Computed values

- CuRb2F5 (space group Pnma): r²SCAN ΔH_f -2.46 eV/atom
- Zn2NBr (space group Pna2_1): HSE theoretical energy gap 3.35 eV [experiment: band gap 3.28 eV]
- NaRbO (space group P4/nmm): DD-r2SCANH with spin-orbit coupling excess of the smallest direct bandgap over the fundamental bandgap at the DD-r2SCANH level 0.13 eV
- C6O3N6 (space group P6_3/m): derived from HSE06, and from the study of self-trapping (r2SCAN+rVV10, with the carrier's self-interaction removed), with any spin-orbit correction theoretical separation of the self-trapped hole level from the CBM (any SOC correction included in the gap) 4.01 eV
- HgO (space group I4/mmm): HSE theoretical energy gap 0.00 eV [experiment: HgO (montroydite, Pnma): band gap 1.9 eV]
- As8Te3S9 (space group P-1): HSE06+D3 magnetic moment per atom 0.00 Bohr magnetons per atom
- Co4Al3Sn (space group R-3m): r²SCAN crystallographic density D_x 7.30 g/cm³, signed distance to the hull of all other phases (positive above) 89 meV/atom, cohesive energy E_c 4.43 eV/atom, total DOS at the Fermi energy 0.24 per eV per atom
- Fe2LuBC (space group Cmcm), (112) slab: r²SCAN meta-GGA (r2SCAN) adsorption energy for *H -0.846 eV, adsorption energy of CO calculated with the r²SCAN functional -2.18 eV, atomic hydrogen adsorption energy minus CO adsorption energy from the r²SCAN meta-GGA 1.33 eV
- olivine NiMgSiO4: r2SCAN+U+rVV10 magnetic moment per atom 0.00 Bohr magnetons per atom
- Cu3PdLa4 (space group Pmm2): r²SCAN (remark: the magnetic order is undecided) maximum local moment m_max 0.06 Bohr magnetons, saturation magnetic polarisation J_s 0.02 T, absolute value of the spin polarization at E_F 1 %
- Pd4Tm3Ge4 (space group Immm), (121) slab: r²SCAN surface formation energy 1.21 J/m²
- CuCd2GaTe4 (space group I-4), (101) surface: r²SCAN surface formation energy 0.43 J/m²
- IrRuSb4C6O6F26 (space group P1): r2SCAN+rVV10 compression modulus 12 GPa
- A15 Nb3Pt (space group Pm-3n), dilute Cu solute: r²SCAN Cu solution enthalpy 0.37 eV, Cu solution enthalpy at saturation 0.37 eV, V(cell with one Cu solute) − V(pristine cell) -2.5 Å³, heat of solution at saturation minus that from the element 0.00 eV
- Al3Cu2Ca (space group P6/mmm): r²SCAN transport spin polarisation P_t (negative for minority spin) 0.00 %, minimum plasma frequency over all directions 5.36 eV, intraband plasma frequency maximised over crystal directions 5.58 eV, product of bulk resistivity and electron mean free path 15.0 10⁻¹⁶ Ω m², (ρλ)_min (best transport axis) 14.7 10⁻¹⁶ Ω m², highest ρλ among the transport axes 15.8 10⁻¹⁶ Ω m²
- Ga7ZnSr2 (space group P-4m2): r2SCAN+rVV10 theoretical energy gap 0.00 eV